DFT results

Ta3AlC2 MAX phase, (10-10) in-plane biaxial strain of -1.5% / PBEsol / mean atomic volume: 12.8 Å3/atom; vs experiment: unstrained Ta3AlC2 (P63/mmc): volume 13.32 Å³/atom (293 K, diffraction)
BaY2CoO5 in Immm / SevenNet-0 (machine-learned potential) / softest optical mode frequency at q = 0 (negative if unstable): 47.39 cm⁻¹
Na4MnTe2Cl2 in I4/mmm / PBE (remark: not the ground state) / D_calc: 3.247 g/cm³ / mean nearest-neighbor separation: 2.762 Å / lattice parameter along the a axis: 5.738 Å / unit cell dimension c: 14.70 Å / average Mn-site bond length (6 nearest neighbors): 3.027 Å
SnCl2, 2D sheet / HSE03 / calculated band gap: 2.99 eV
TiV2Si6 in C222 / PBEsol / D_calc: 4.556 g/cm³ / mean nearest-neighbor separation: 2.488 Å / lattice parameter along the a axis: 4.591 Å / lattice parameter b: 7.920 Å / unit cell dimension c: 6.380 Å / average V-site bond length (10 nearest neighbors): 2.588 Å
ScInGa2O6 in R3, (0001) in-plane biaxial strain of +0.75% / LDA / hole effective mass mh* harmonically averaged over directions: 2.050 m₀
ordered In0.25Ga0.75Te0.375Se0.625 in P3m1 / r2SCAN+D3(BJ) / lattice parameter along the a axis: 3.945 Å / unit cell dimension c: 33.19 Å / D_calc: 5.293 g/cm³ / mean nearest-neighbor separation: 2.532 Å / min. Se–1NN distance: 2.516 Å / longest Se bond length in the first coordination shell: 2.628 Å
BaTl2 in P6_3/mmc, (0001) in-plane biaxial strain of +0.5% / LDA (remark: doubtful) / density of states within about 0.2 eV of the Fermi energy: 0.160 states/eV per atom
orthorhombic Ag3Sn, ε_biax = +1.6% in the (001) plane, all other strains zero / PBEsol / mean nearest-neighbor separation: 2.928 Å / min. Ag–1NN distance: 2.921 Å / longest Ag bond length in the first coordination shell: 3.023 Å
Mg2LaPd9 in R-3m / PBEsol / ΔEf: -0.48 eV atom⁻¹
NbRu3O8 in Cmmm, under uniaxial strain of -4.5% in the [100] direction / PBE / lattice parameter along the a axis: 6.382 Å / lattice parameter b: 6.647 Å / unit cell dimension c: 6.139 Å / D_calc: 6.684 g/cm³ / mean nearest-neighbor separation: 1.964 Å / min. Ru–1NN distance: 1.902 Å
SiO2 in P6_222 / LDA / mean atomic volume: 13.4 Å3/atom; vs experiment: volume 13.23 Å³/atom (diffraction)
HfS2 in Fd-3m, (111) in-plane biaxial strain of -1% / PBE / hole effective mass mh* harmonically averaged over directions: 0.456 m₀ / E_strain: 1.709 meV/atom / average in-plane normal stress (+ tensile, − compressive): -1.094 GPa
HfMoCN in P3m1, -2% biaxial strain in the (0001) plane / LAK / density of states within about 0.2 eV of the Fermi energy: 0.349 states/eV per atom / average Fermi velocity: 3.684 10⁵ m/s
InAlS3 in Cm / SCAN / ΔEf: -0.95 eV atom⁻¹
VSe2, 2D sheet / PBEsol / electron affinity (EA): 5.47 eV